Formula	Space group	experiment	Theory	Result
CuOsF7	Imma	-	r²SCAN+U	average Bader volume of Cu 8.9 Å^3; average Bader volume of Os 10.5 Å^3; average Bader volume of F 14.8 Å^3
Ba₆SrMg₅	Immm, orthorhombic	-	DFT-r2SCAN	(ρλ)_max (worst transport axis) 53.5 ×10⁻¹⁶ Ω m²
CrVO4-type VPO4	Cmcm	-	r²SCAN+U	magnetic moment per atom 0.00 μ_B/atom
Sc₃Hf₅P₈	R-3m, rhombohedral	-	DFT-r2SCAN	NN Hf–P separation 2.62 Å; NN Sc–P separation 2.63 Å
Tl₂TiCl₅F	I4mm, tetragonal	-	r²SCAN+rVV10	ΔE_hull 14 meV per atom; cohesive energy per atom 3.78 eV atom⁻¹; calculated density 4.90 g cm⁻³; E_form (SOC) -1.844 eV atom⁻¹
CoTaSe₂	P2₁/c, monoclinic	-	r²SCAN+rVV10	size of the Ta NMR quadrupolar coupling C_Q 2167 MHz; highest NQR transition frequency for Ta 446 MHz
FeZn5	Cm	-	DFT-r2SCAN	average Bader volume of Fe 13.0 Å^3; average Bader volume of Zn 13.6 Å^3
K₂CrBr₄	P4/mmm, tetragonal	-	r²SCAN+U+rVV10	ΔE_f -1.52 eV atom⁻¹
RbBeSbTe₃	P2₁/m, monoclinic	-	r²SCAN+rVV10	ΔE_hull 35 meV per atom; cohesive energy per atom 3.03 eV atom⁻¹; calculated density 4.83 g cm⁻³; E_form (SOC) -0.513 eV atom⁻¹
Y₂Cu(SO₄)₂(TeO₃)₂	P-1, triclinic	-	DFT-r2SCAN	stiffness matrix element C44 36.3 GPa; stiffness matrix element C55 49.2 GPa; stiffness matrix element C66 31.2 GPa; stiffness matrix element C14 7.5 GPa; stiffness matrix element C15 0.6 GPa; stiffness matrix element C16 11.2 GPa
Ti₄CuZn	P4/mmm, tetragonal	-	DFT-r2SCAN	intraband plasma frequency 3.00 eV; root-mean-square Fermi velocity 2.77 ×10⁵ m/s; ρ_0 × λ 16.2 ×10⁻¹⁶ Ω m²; smallest intraband plasma frequency 2.53 eV; Drude plasma energy (maximum over directions) 3.21 eV; product of resistivity and electron mean free path along the most favourable axis 14.2 ×10⁻¹⁶ Ω m²
Mg₂AgGa₂Al₂	C2/m, monoclinic	-	DFT-r2SCAN	size of the Al NMR quadrupolar coupling C_Q 4.71 MHz; highest NQR transition frequency for Al 1.41 MHz
YbMgF₄	C2/c, monoclinic	-	DFT-r2SCAN	reflectance at 450 nm 6 %; reflectance at 550 nm 6 %; reflectance at 633 nm 6 %; reflectance at 650 nm 6 %
ordered Ge₀.₁₈₇₅Si₀.₈₁₂₅	P1, triclinic	-	DFT-r2SCAN	stiffness matrix element C44 66.5 GPa; stiffness matrix element C55 61.6 GPa; stiffness matrix element C66 69.3 GPa; stiffness matrix element C14 -2.8 GPa; stiffness matrix element C15 -12.7 GPa; stiffness matrix element C16 -4.1 GPa
BaYNi₂P₂	P-3m1, trigonal	-	DFT-r2SCAN	spectral extent of optical hyperbolicity 0.09 eV; mean imaginary dielectric constant ε₂ due to interband transitions at wavelengths of 800 to 2500 nm 21
Ba₂Sn₂As₂P	C2/m, monoclinic	-	r²SCAN+rVV10	NN Sn–P separation 2.57 Å; NN Sn–As separation 2.71 Å; NN Ba–P separation 3.24 Å
BaPtPuS₃	Cmcm, orthorhombic	-	r²SCAN shifted to the HSE06 gap	calculated absorption edge offset above E_g 0.23 eV; lowest photon energy with direct absorption coefficient α_dir ≥ 10 μm⁻¹ 1.19 eV; direct optical absorption coefficient α at λ = 589 nm 20 per μm; ideal PCE at 0.5 μm absorber thickness (direct transitions only) 12.9 %
Y₂ScZrSb₄	P2/m, monoclinic	-	r²SCAN+rVV10	volume 27.0 Å³ per atom
CuMnPtO₆	C2/c, monoclinic	-	r²SCAN+U	electric field gradient (EFG) V_zz at copper nuclei 15.0 ×10²¹ V/m²; EFG asymmetry parameter η at the Cu site 0.93; size of the Cu NMR quadrupolar coupling C_Q 79.5 MHz; highest NQR transition frequency for Cu 45.1 MHz; electric field gradient (EFG) V_zz at manganese nuclei 0.60 ×10²¹ V/m²; EFG asymmetry parameter η at the Mn site 0.60
TiTaMnFe	F-43m	-	DFT-r2SCAN	real permittivity ε′ at 633 nm 21; imaginary part of the dielectric constant at a wavelength of 633 nm 34
Al₂P₂Se₆	R3, rhombohedral	-	DFT-HSE06	calculated smallest direct gap 1.67 eV; calculated band gap with SOC 1.08 eV
La2Ni6B	R-3m	-	DFT-r2SCAN	NN Ni–B separation 2.11 Å; NN La–Ni separation 2.75 Å
Ba₂CuPtO₆	P-3m1, trigonal	-	DFT-r2SCAN	stiffness matrix element C11 148 GPa; stiffness matrix element C12 59.4 GPa; stiffness matrix element C13 38.4 GPa; stiffness matrix element C33 218 GPa; stiffness matrix element C44 -6.7 GPa; stiffness matrix element C14 4.1 GPa
CuHgSCl	Pbam, orthorhombic	volume 22.36 Å³/atom (diffraction)	r²SCAN+rVV10	volume 21.9 Å³ per atom